KPbPS4 (Pnma): theory against experiment

### Volume
| source | value | notes |
|---|---|---|
| r2SCAN+rVV10 | 25.54 Å³/atom | calculated |
| lab | 26.24 Å³/atom | diffraction |